Calculated properties

RbK₄Cl₅ (No. 65) by r2SCAN+rVV10 → formation energy -2.24 eV per atom
chalcostibite-type CuSbSe₂ by an optimally tuned hybrid (PBE-based, with a spin-orbit correction) → computed excess of the least direct gap over the band gap, by the optimally tuned hybrid 0.09 eV
Fe3O4 (Imma) by r2SCAN+U+rVV10 → volume 10.7 Å³ per atom [lab value: Fe3O4 (Fd-3m): volume 10.49 Å³/atom (diffraction)]
LiPO3 (Aem2) by r2SCAN meta-GGA → density 2.40 g/cm³, cohesive energy 5.14 eV/atom [lab value: LiPO3 (phase not stated): density 2.461 g/cm³]